Simulation summary

Formula  Symmetry  Case  Functional  Remark  Result  measured
3C-aluminum nitride  -  shear strain of +1.12% between the [110] and [001] directions  evGW@r2SCAN  -  calculated minimum direct energy gap 6.728 eV  AlN (F-43m): smallest direct gap 5.93 eV (film, spectroscopic ellipsometry)
Sr2MnO3  Immm  -0.5% strain applied along the [010] axis  DFT-HSE06  -  atomic volume 15 Å3/atom  -
Sn3Ge3Se2Te4  Cm  external pressure of 4.5 GPa  r2SCAN+rVV10  -  lowest Γ-point phonon frequency excluding acoustic modes (imaginary reported as negative) 48.74 cm-1  -
VPbO2  R-3m  -2% strain applied along the [11-20] axis  DFT-r2SCAN  doubtful: the cells may be in different spin or electronic states, so their differences needn't come from the stated change  lowest Γ-point phonon frequency excluding acoustic modes (imaginary reported as negative) 32.36 cm-1  -